First-principles data

According to PBE, orthorhombic Li4GeS3O (space group Cmc2_1, orthorhombic) has an average distance between S and its 5 nearest neighbours of 2.431 angstrom.
According to revTPSS, the (010) surface of monoclinic HfZrO4 (HZO) (space group Pc, monoclinic) (10.5 Å film) has a CBM depth below vacuum of 2.88 eV.
At the PBE level, the (110) surface of cubic TaNbTc2 (space group Fm-3m, cubic) (4.5 Å film) (remark: doubtful) shows a density of states within about 0.2 eV of the Fermi energy of 0.958 states/eV per atom.
According to r²SCAN+D3(BJ), a two-dimensional (2D) nanosheet of 10H-lead iodide (3 layers) has a calculated band-gap energy of 2.76 eV. Measurements on PbI2 (R-3m) find a band gap of 2.8 eV (film, 2 layers, scanning tunnelling spectroscopy).
At the LDA level, the (100) surface of FeB-type hafnium monosilicide (10.3 Å film) shows a vacuum work function of 2.68 eV.
According to EAM (force field), the (0001) surface of hcp silver (space group P6_3/mmc, hexagonal) (11.8 Å film) has a surface energy σ of 0.85 J/m². When Ag (Fm-3m) is measured, the mean surface energy is 1.14 J/m² (crystal-vapor).
At the LDA level, a sheet of TiS2 (space group P-3m1) (5 layers) shows a vacuum work function of 6.08 eV.
According to PBEsol, the (11-20) surface of rhombohedral Zn2SSe (space group R3m, rhombohedral) (7.8 Å film) has a CBM depth below vacuum of 3.70 eV.
According to RPBE, the (11-20) surface of trigonal GaAlN2 (space group P3m1, trigonal) (9.5 Å film) has a CBM depth below vacuum of 3.37 eV.
At the PBEsol+SOC level, cubic Au3Zn (space group Pm-3m, cubic) shows a density of states within about 0.2 eV of the Fermi energy of 0.333 states/eV per atom and an average v_F of 9.322 10⁵ m/s.
At the PBEsol level, trigonal TaWN2 (space group P3m1, trigonal) shows an E_form of -0.49 eV per atom.
At the LDA level, TaN (space group P63/mmc) shows a density of states within about 0.4 eV of the Fermi energy of 0.160 states/eV per atom.
According to AM05, a cadmium-for-lithium substitution (Cd_Li) in monoclinic LiSrSbS3 (space group P2_1/c, monoclinic) (1 in 4) (remark: doubtful: it includes the strain energy of another functional's geometry) has a ΔE_sub of 2.04 eV.
According to HSEsol, trigonal CdZn5O6 (space group P3m1, trigonal) has a calculated max. energy gap near E_F of 1.558 eV and a calculated gap between the highest occupied and lowest unoccupied levels of 1.558 eV.
At the r2SCAN level, a neutral C vacancy (site 2 of 2) in 4H-SiC (space group P63mc) (under -0.75% of biaxial strain in the (0001) plane, 32-atom cell) shows a calculated max. energy gap near E_F of 0.746 eV and a calculated gap between the highest occupied and lowest unoccupied levels of 0.000 eV. Measurements on undoped SiC (4H, P63mc) find a band gap of 3.2 eV (indirect).
At the SevenNet-l3i5 (machine-learned potential) level, trigonal Ga3Al2InN6 (space group P31m, trigonal) shows a bulk modulus K of 167 GPa.